{"formula": "LaReSiH", "sg": "P4/nmm", "xc": "a learned potential, on a structure that the potential relaxed and DFT didn't", "MLIP-relaxed volume (no DFT relaxation) [Å³/atom]": 16.85, "MLFF formation energy E_form of the MLFF-optimised structure without DFT re-optimisation [eV per atom]": -0.516, "machine-learned force field energy above the hull of competing phases (MLFF-optimised geometry, not optimised by DFT) [meV per atom]": 89}
{"formula": "GaGeS", "sg": "R-3m", "xc": "r2SCAN", "volumetric mass density [g/cc]": 4.21, "E_hull (compound itself excluded from the hull) [meV per atom]": 49, "cohesion energy [eV per atom]": 3.69}
{"formula": "SrPtRh₂O₆", "sg": "C2/m", "xc": "r2SCAN", "net magnetization [μ_B/atom]": 0.0}
{"formula": "BaSr₂UN₄", "sg": "Fmm2", "xc": "PBEsol", "mean frequency-normalised phonon broadening at room temperature from Boltzmann transport with the PBEsol functional [%]": 4.8, "smallest eigenvalue of the κ_lat tensor at room temperature (PBEsol) [W m⁻¹ K⁻¹]": 1.80, "lattice thermal conductivity anisotropy ratio (max/min) at room temperature in PBEsol": 1.9, "κ_L in the highest-conductivity direction (BTE, PBEsol, 300 K) [W m⁻¹ K⁻¹]": 3.43, "phonon mean free path at 50% cumulative lattice thermal conductivity at room temperature (BTE, PBEsol) [nm]": 9.4, "average lattice thermal conductivity of the isotopically pure crystal at room temperature (BTE, PBEsol) [W m⁻¹ K⁻¹]": 2.41}
{"formula": "cubic antiperovskite Rb₃AuO", "xc": "HSE06", "net magnetization [μ_B/atom]": 0.0}
{"formula": "SrBiI", "sg": "Imm2", "xc": "r2SCAN+rVV10", "net magnetization [μ_B/atom]": 0.0}
{"formula": "Ac3GaBr3", "sg": "Pm-3m", "xc": "r2SCAN+rVV10", "net magnetization [μ_B/atom]": 0.0}
{"formula": "KSnAs", "sg": "P6₃mc", "xc": "r2SCAN", "calculated lowest direct bandgap [eV]": 0.69}
{"formula": "Fe₂SeS₂", "sg": "Imm2", "xc": "r2SCAN+rVV10", "volumetric mass density [g/cc]": 3.97, "cohesion energy [eV per atom]": 4.15}
{"formula": "KAu₂Sn₂", "sg": "P4/nmm", "xc": "r2SCAN, from the optical spectrum", "free-carrier plasma frequency ω_p [eV]": 5.01}
{"formula": "CaB₅As", "sg": "P4mm", "xc": "r2SCAN, from the optical spectrum", "free-carrier plasma frequency ω_p [eV]": 5.48}
{"formula": "Li4AlH3O2", "sg": "R-3m", "xc": "r2SCAN+D4", "E_hull (compound itself excluded from the hull) [meV per atom]": 40}
{"formula": "spinel CuCo₂S₄", "xc": "r2SCAN", "logarithmic average phonon frequency ω_log in r2SCAN [meV]": 22.0, "intrinsic London penetration depth calculated with r²SCAN [nm]": 95, "r2SCAN superconducting coherence length in the clean limit [nm]": 105, "r2SCAN superconducting gap anisotropy on the Fermi surface [%]": 15, "λ⟨ω²⟩ (r2SCAN) [meV²]": 430}
{"formula": "TeO₃", "sg": "Fd3̄m", "experiment": "TeO3 (R-3c): density 5.08 g/cm³ (288 to 298 K)", "xc": "r2SCAN", "volumetric mass density [g/cc]": 4.63, "E_hull (compound itself excluded from the hull) [meV per atom]": 28, "cohesion energy [eV per atom]": 3.60}
{"formula": "NbPt", "sg": "Pmma", "xc": "r2SCAN, from the Fermi surface", "average Drude plasma frequency [eV]": 4.53}
{"formula": "zincblende CuCl", "sg": "F4̄3m", "experiment": "band gap 3.39 eV (2 K)", "xc": "HSE06", "calculated band gap [eV]": 2.4}